Calculated properties

At the HSE06 level, ZrPbO<sub>3</sub> (P4mm) shows a calculated energy gap of 3.2 eV.
At the PET-MAD-S 1.6 (machine-learned potential) level, VSr<sub>2</sub>InO<sub>6</sub> (P4/mmm) shows an elastic tensor component C<sub>44</sub> of 69.19 GPa, a Poisson's ratio (Voigt–Reuss–Hill average) of 0.260, a v<sub>L</sub> (polycrystal) of 6.863 km/s, a polycrystalline transverse sound velocity of 3.910 km/s and a Debye temperature (elastic) of 552.9 K.
According to MACE-MPA-0 (machine-learned potential), Pt3Pd4NiSi8 (Pm) has a V/N of 15 Å³ per atom.
According to rev-vdW-DF2, a sheet of SnGeSb4Te8 (-1% uniaxial strain along a shortest lattice vector) has a VBM depth below vacuum of 4.7 eV.
According to LDA, CdBi<sub>2</sub> (I4/mmm) has a formation energy per atom of 0.1 eV per atom.
At the PBE level, wurtzite CdSe shows a Voigt–Reuss–Hill shear modulus of 14.90 GPa, an E<sub>VRH</sub> of 40.30 GPa, an elastic tensor component C<sub>11</sub> of 66.51 GPa, an elastic tensor component C<sub>12</sub> of 37.93 GPa and an elastic tensor component C<sub>13</sub> of 31.17 GPa. Experiment gives it a shear modulus of 15.3 GPa, a Young's modulus of 41 GPa (polycrystal, 298 K), a C11 of 74.1 GPa (hexagonal, single crystal, 298 K), a C12 of 45.2 GPa (hexagonal, point group 6mm, single crystal) and a C13 of 38.9 GPa (hexagonal, single crystal, 298 K).
According to PET-MAD-S 1.6 (machine-learned potential), alpha-Ti has an elastic tensor component C<sub>44</sub> of 23.89 GPa, a Poisson's ratio (Voigt–Reuss–Hill average) of 0.366, a v<sub>L</sub> (polycrystal) of 5.462 km/s, a polycrystalline transverse sound velocity of 2.507 km/s and a Debye temperature (elastic) of 324.3 K. As measured, Ti (P63/mmc) has a C44 of 46.7 GPa (hcp), a Poisson's ratio of 0.32 (polycrystal, 295 K), a longitudinal speed of sound of 6100 m/s (typical value), a transverse speed of sound of 3.1 km/s (isotropic) and a Debye temperature of 420 K (compiled low-temperature limit).
According to PBEsol, YMg<sub>2</sub>PO<sub>2</sub> (I4/mmm) (at the lattice parameters of Mg<sub>2</sub>ScPO<sub>2</sub>) has a density of states N(E) averaged over approximately E<sub>F</sub> ± 0.2 eV of 0.020 states/eV per atom.
At the EAM (force field) level, Fe7Co4Ni3 (Pm) (remark: without LO-TO splitting) shows a highest optical phonon frequency at Γ of 297 cm^-1.
At the r²SCAN level, AlGa<sub>2</sub>In<sub>3</sub>P<sub>6</sub> (Cm) shows an effective mass of electrons of 0.14 m0.
At the HSEsol level, ordered Ba<sub>0.5</sub>Sr<sub>0.5</sub>TiO<sub>3</sub> (R3m) (biaxially strained by +1% in the (0001) plane) shows a calculated smallest valence-to-conduction band gap at the same k-point of 3.570 eV. When Ba0.5Sr0.5TiO3 (alloy, Pm-3m) is measured, the smallest direct gap is 3.96 eV (film, optical transmittance).
At the PBE level, AuNaTe (P6<sub>3</sub>/mmc) shows a V/N of 28 Å³ per atom. In the lab, AuNaTe (P63/mmc) shows a volume of 25.54 Å³/atom (diffraction).
According to PBE, w-InN ([0001] axis strained uniaxially by -1.5%) has a unit-cell parameter a of 3.597 Å, a c of 5.704 Å, a mass density of 6.694 g/cm^3, an avg. NN distance r<sub>NN</sub> of 2.181 Å, a distance from indium to the closest atom in its first coordination shell of 2.181 Å and a longest In bond length in the first coordination shell of 2.185 Å. Experimentally, unstrained InN (wurtzite, P63mc) has a = 3.54, c = 5.74 Å and a density of 6.78 g/cm³.
At the MACE-MPA-0 (machine-learned potential) level, Ti<sub>2</sub>TaN<sub>3</sub> (Cm) shows a lowest q = 0 optical phonon frequency ν<sub>opt</sub> (minus sign if imaginary) of 180.7 cm^-1.
At the SevenNet-l3i5 (machine-learned potential) level, In<sub>6</sub>P<sub>3</sub>As<sub>2</sub>Sb (P-4m2) shows an elastic tensor component C<sub>44</sub> of 28.86 GPa, a Poisson's ratio (Voigt–Reuss–Hill average) of 0.283, an empirically estimated Vickers hardness of 3.676 GPa, a v<sub>L</sub> (polycrystal) of 4.009 km/s, a polycrystalline transverse sound velocity of 2.206 km/s and a Debye temperature (elastic) of 237.9 K.
At the PBE level, Fe2CoMn (R3m) (remark: doubtful) shows a V/N of 11 Å³ per atom.